First-principles data

formula & symmetry & case & functional & remark & result & experiment \\
\hline
RhZn2Al6 & P31m & neutral Al vacancy (13-fold site), 27-atom cell & DFT (r2SCAN) & - & mean outward shift of the defect site's first shell of neighbours -0.022 Å; largest shift of a host atom 0.267 Å & - \\
monoclinic NbOCl$_{2}$Br & No. 5 & Te-for-Br substitution, substituted fraction x = 1/6 & rVV10 & - & net spin moment of the cell 1 μB; largest spin moment on one atom 0.466 μB & - \\
trigonal cesium hexachloroplumbate(IV) & No. 164 & - & N12 & - & formation energy -1.3 eV/atom & - \\
trigonal ScCuSe$_{2}$ & No. 156 & - & hybrid DFT (HSE06) & - & computed band gap 1.6 eV & - \\
rhombohedral Na$_{4}$AgCl$_{5}$ & No. 166 & - & PET-MAD-S 1.6 (machine-learned potential) & - & formation energy -1.8 eV/atom & - \\
Zr5Se4 & I4/m & (110) surface, 7.3 Å film & hybrid DFT (HSE06) & doubtful: it includes the strain energy of another functional's geometry & surface energy 0.5 J/m2 & - \\
rhombohedral BaIr(11-20) surface & No. 166 & 8.7 Å thick film & HSEsol & - & computed band gap 0.0 eV & - \\
rhombohedral Mg$_{2}$InN(11-20) surface & No. 166 & 4.8 Å thick film & DFT (r2SCAN) & - & surface energy 1.3 J/m2 & - \\
orthorhombic SnSi$_{5}$ & No. 36 & neutral Si-on-Sn antisite defect, in the silicon-rich limit, using a cell of 36 atoms & DFT (PBEsol) & - & formation energy 0.6 eV & - \\
orthorhombic Ir$_{2}$AuZn$_{4}$ & No. 65 & Cd-for-Zn substitution (11-fold site), substituted fraction x = 1/16 & vdW-DF-C09 & - & density of states within about 0.4 eV of the Fermi level 0.302 states/eV per atom & - \\
hexagonal RhPdAs(10-10) surface & No. 189 & 22.3 Å thick film & DFT (r2SCAN) & - & work function 4.7 eV & - \\
orthorhombic Y$_{7}$Pt$_{2}$Se$_{2}$(010) surface & No. 44 & 22.6 Å thick film & DFT (r2SCAN) & - & work function 3.5 eV & - \\
ScTi5Co6 & Immm & neutral Co-on-Ti antisite (site 2 of 3), 24-atom cell, from the pure elements & DFT (r2SCAN) & - & formation energy 1.1 eV & - \\
orthorhombic Ti$_{2}$RuCoSi$_{2}$(100) surface & No. 31 & 7.6 Å thick film & r²SCAN+rVV10 & - & surface energy 2.9 J/m2 & - \\
trigonal KCdBiCl$_{6}$ & No. 149 & neutral Cl monovacancy, 27 atoms per supercell & mBEEF & - & net spin moment of the cell 1 μB; largest spin moment on one atom 0.448 μB & - \\
tetragonal PdTl$_{2}$Br$_{2}$Cl$_{4}$(100) surface & No. 139 & 13.9 Å thick film & DFT (PBEsol) & - & computed smallest direct gap 0.739 eV & - \\
orthorhombic Cd$_{2}$SeTe(010) surface & No. 31 & 8.9 Å thick film & DFT (r2SCAN) & - & surface energy 0.3 J/m2 & - \\
monoclinic AgH$_{3}$NBr(010) surface & No. 11 & 14.8 Å thick film & rev-vdW-DF2 & - & computed smallest direct gap 2.386 eV & - \\
tetragonal SrMg$_{6}$Ge$_{2}$ & No. 123 & - & rev-vdW-DF2 & doubtful: the cell isn't fully relaxed & density of states within about 0.4 eV of the Fermi level 0.327 states/eV per atom & - \\
orthorhombic SrEu$_{3}$Mg$_{4}$Bi$_{8}$ & No. 38 & - & DFT (PBEsol) & - & bulk modulus 37 GPa & - \\
alpha-NaVO3 & C2/c & - & DFT (r2SCAN) & - & computed smallest direct gap 3.647 eV & band gap = 3.1 eV (powder, 295 K, diffuse reflectance) \\
rhombohedral YZrHCl(11-20) surface & No. 160 & 3.5 Å thick film & optB88-vdW & - & density of states within about 0.2 eV of the Fermi level 1.032 states/eV per atom & - \\
tetragonal ZrPd$_{9}$Sb$_{2}$ & No. 123 & neutral Pd monovacancy (site 1 of 4), pure-element reservoirs, 24-atom supercell & rVV10 & doubtful: it includes the strain energy of another functional's geometry & formation energy 1.7 eV & - \\
tetragonal TiWCu & No. 129 & - & DFT (r2SCAN) & - & elastic constant C33 311.4 GPa; elastic constant C44 82.43 GPa; Poisson's ratio (Hill average) 0.298; longitudinal speed of sound in a polycrystal 5.291 km/s; transverse speed of sound in a polycrystal 2.837 km/s; elastic Debye temperature 386.2 K & - \\